## Na2SbBr5 (space group P-1), window: 150 450
HSE06+D3 results
remark: with a line 86% as strong at 186 cm⁻¹
dominant Raman peak position (HSE06, 150–450 cm⁻¹ window): 198 cm^-1

## Ca3LaO4 (space group I4132)
DFT (r2SCAN) results
E_form: -3.1 eV/atom

## tetragonal Ba2CuWO6 (space group I4/mmm)
r²SCAN+U results
rigidity modulus: 64 GPa
Young's modulus E: 166 GPa

## ScGeS3 (space group P-31m)
r²SCAN+rVV10 results
E_form: -1.2 eV/atom

## rhombohedral GeSiTe3 (space group R3m)
r²SCAN+rVV10 results
E_form: 0.0 eV/atom

## monoclinic Hf3TiNi4Ge4 (space group Pm), (11-2) slab, ISPIN = 1
DFT (r2SCAN) results
surface formation energy: 2.1 J/m2

## rhombohedral RbPd2Te3 (space group R-3m), (0001) slab
r²SCAN+rVV10 results
ionization potential (IP): 3.5 eV

## spinel zinc cobaltite
r²SCAN, quasi-harmonic to first order results
αV/3 at 300 K (r2SCAN): 4.9 ppm/°C
average linear thermal expansion coefficient from 300 to 1000 K calculated with r2SCAN: 6.6 ppm/°C
Grüneisen γ (300 K, r²SCAN): 1.08
r2SCAN thermal pressure coefficient at 300 K: 3.29 MPa/K

## orthorhombic Ni2InP (space group Pmmn)
DFT (PBEsol) results
rigidity modulus: 45 GPa
Young's modulus E: 122 GPa

## orthorhombic Pb3MoO6 (space group Pnma)
hybrid DFT (HSE06) results
average volume per atom: 19 Å^3/atom

## orthorhombic FeCo2Ni3Pt3 (space group Imm2), (011) slab
DFT (r2SCAN) results
surface formation energy: 2.2 J/m2

## TiNiSi (space group F-43m), (331) surface, no spin
DFT (r2SCAN) results
remark: may be polar
surface formation energy: 2.6 J/m2

## tetragonal AgMg2InTe4 (space group I-42m)
HSE06 with spin-orbit coupling where it matters, over all directions results
conduction-band effective mass: 0.17 m₀

## trigonal Lu3C2 (space group P-3m1)
r²SCAN+D4 results
E_form: -0.5 eV/atom

## rhombohedral GdCuO2 (space group R-3m)
r²SCAN+U results
mass density: 6.54 g/cm³
decomposition energy (negative if stable): 19 meV per atom

## tetragonal ZnScSe (space group P4/nmm)
DFT (r2SCAN) results
photon-energy span of the optically clear window above the lowest-lying plasmon mode: 0.00 eV
width of the spectral range with hyperbolic behavior: 0.00 eV
chroma C*: 13
L*: 61
a*: 8
b* color value (+ yellow, − blue): -10

## HgTi2O5 (space group P-1)
r²SCANh, of the electrons alone, at long wavelengths results
refractive index anisotropy (Δn): 0.272
refractive index n: 1.952

## orthorhombic (ClF2)(PF6) (space group Pcca), (011) slab
r²SCAN+rVV10 results
surface formation energy: 0.2 J/m2

## La2BiV3O12 (space group C2/c)
DFT (r2SCAN) results
rigidity modulus: 46.5 GPa
Young's modulus E: 125 GPa

## monoclinic WMoO4 (space group P2/c)
r²SCAN+U results
site magnetic moment (max.): 1.75 Bohr magnetons
saturation magnetisation μ_0M_s: 0.00 T

## NaBiTeSe (space group R3m)
DFT (r2SCAN) results
total magnetic moment per atom: 0.0 μB per atom

## rhombohedral Gd8W9Mo3O48 (space group R3)
hybrid DFT (HSE06) results
computed lowest direct bandgap: 5.89 eV
mass density: 4.18 g/cm³
decomposition energy (negative if stable): -21 meV per atom

## monoclinic ZrSnO4 (space group P2/c)
DFT (r2SCAN) results
computed bandgap energy: 3.1 eV

## Be2Nb2O7 (space group P-1), temperature: 300
Boltzmann equation in r²SCAN results
Tr(κL)/3 (r2SCAN, T = 300 K): 9.7 W/m-K
minimum over directions of the lattice thermal conductivity κl at 300 K from r2SCAN Boltzmann transport: 8.66 W/m-K
highest-to-lowest directional ratio of lattice thermal conductivity κl at 300 K obtained by solving the BTE with r2SCAN force constants: 1.28
mean relative spectral width of the phonon modes at 300 K from Boltzmann transport theory at the r²SCAN level: 2.28 %
ratio of coherence conductivity κc to total lattice thermal conductivity κL at 300 K (BTE with the r2SCAN functional): 4.96 %

## rhombohedral MnGe(BO3)2 (space group R-3), temperature: 300
Boltzmann equation in PET-OMat, on a structure that the potential relaxed and DFT didn't results
remark: without scattering by spins
phononic thermal conductivity κph parallel to the crystallographic b axis at 300 K from the BTE with a machine learning potential (MLP): 11.20 W/m-K
lattice thermal conductivity along the c axis at 300 K (BTE, MLIP): 7.84 W/m-K

## NaC6 (space group R3m)
DFT (r2SCAN) results
E_form: 0.0 eV/atom

## Pb8NiSi6O21 (space group R-3c)
hybrid DFT (HSE06) results
computed lowest direct bandgap: 4.43 eV

## Ba(IO3)2·H2O (space group P-1)
DFT (r2SCAN) results
incompressibility: 34 GPa
measured: BaH2I2O7 (C2/c): bulk modulus 37.2 GPa (single crystal, 295 K, high-pressure single-crystal X-ray diffraction to 15 GPa)

## monoclinic TiGe7O16 (space group P2)
DFT (r2SCAN) results
total magnetic moment per atom: 0.0 μB per atom

## AcMgCdAl2 (space group P42/mmc)
DFT (PBEsol) results
E_form: -0.3 eV/atom

## HfTi5O6 (space group P-62m)
DFT (r2SCAN) results
intrinsic resistivity at 300 K: 31 μΩ cm

## YCuO2 (space group P2/c)
r²SCAN+U results
BTE-calculated LTC along the a axis at 300 K using r2SCAN+U: 11.48 W/m-K
lattice thermal conductivity along the b axis at 300 K (BTE, r2SCAN+U): 6.78 W/m-K
κL along c at 300 K (r2SCAN+U, phonon BTE): 11.54 W/m-K
largest eigenvalue of κ_lat (r2SCAN+U, phonon BTE, T = 300 K): 13.94 W/m-K
mean free path at which the normalized cumulative κph reaches 0.5 at 300 K in r²SCAN+U BTE calculations: 24.8 nm
average lattice thermal conductivity of the isotopically pure crystal at 300 K (BTE, r2SCAN+U): 10.09 W/m-K